Formula	Symmetry	System	Theory	Remark	Result	experimental value
NiAgIn	P3m1	-	DFT (PBE)	doubtful: it includes the strain energy of another functional's geometry	E_f 0.06 eV per atom	-
α-MgSO4	-	+3.6% shear, axes [010] and [100]	CHGNet 0.3.0 (machine-learned potential)	-	strain energy E_s 1.675 meV per atom; shear stress component 1.102 GPa	-
ZrSnSSe3	P3m1	biaxially strained by -1.2% in the (0001) plane	rev-vdW-DF2	-	atomic volume 24.7 Å³ per atom	-
ordered Hf0.25Zr0.75S2	-	isolated sheet	r2SCAN meta-GGA	-	CBM depth below vacuum 5.24 eV	-
TiNb2MoN4	P3m1	biaxially strained by -0.5% in the (11-20) plane	DFT (PBE)	-	mean density of states in a window of roughly ±0.2 eV centred on E_F 0.398 states/eV per atom; strain energy E_s 1.143 meV per atom; mean in-plane stress σ_∥ (positive = tensile) -3.285 GPa	-
In2B2P3As	Pm	-	DFT (PBE)	doubtful: it includes the strain energy of another functional's geometry	E_f 0.22 eV per atom	-
NdFe4P4	I4/m	-	DFT (PBE)	-	atomic volume 14.0 Å³ per atom	-
ZrGe2SiO8	Pmmm	-	DFT (PBE)	-	a-axis length 2.937 Å; lattice parameter b 6.486 Å; lattice parameter c 6.492 Å; density ρ 5.270 g/cm3; average nearest-neighbor distance ⟨d_NN⟩ 1.896 Å	-
rutile RuO2	-	+1% [001] uniaxial strain, lateral dimensions fixed	GFN1-xTB (tight binding)	without LO-TO splitting	maximum zone-center phonon frequency (no LO-TO splitting) 528 cm^-1	unstrained RuO2 (rutile, P42/mnm): highest zone-centre phonon = 716 cm⁻¹ (single crystal, B2g, highest of Raman-active modes only, Raman scattering)
BiSbS3	R3m	at the lattice parameters of BiSbSe3	PET-OMat-S+D3(BJ) (machine-learned potential)	-	lowest optical phonon frequency at Γ (imaginary shown as negative) 39.06 cm^-1	-
NaLaSbI	P4/mmm	-	PBE+D3	doubtful	elastic stiffness constant C44 12.63 GPa; Hill-averaged Poisson ratio 0.289; speed of sound (longitudinal, polycrystalline) 3.577 km/s; polycrystalline transverse sound velocity 1.949 km/s; θ_D from elastic constants 200.2 K	-
YAl2N3	P3m1	-	PBEsol0	-	computed band gap 3.96 eV	-
Sr3Fe2O5Br2	I4/mmm	-	HSE06 hybrid DFT	not the ground state	maximum local spin moment 3.923 μB	ordered moment = 4.07 μB (for Fe, 2 K, neutron powder diffraction)
Au2Cu2BiSb	I4mm	-	r2SCAN meta-GGA	doubtful: it includes the strain energy of another functional's geometry	E_f 0.04 eV per atom	-
TiN	-	[001] axis strained uniaxially by +0.5%	DFT-LDA	without LO-TO splitting	maximum zone-center phonon frequency (no LO-TO splitting) 555 cm^-1	-
FeRuCo3Ni3	P-4m2	-1% uniaxial strain along [100]	MACE-MPA-0 (machine-learned potential)	-	atomic volume 11.5 Å³ per atom	-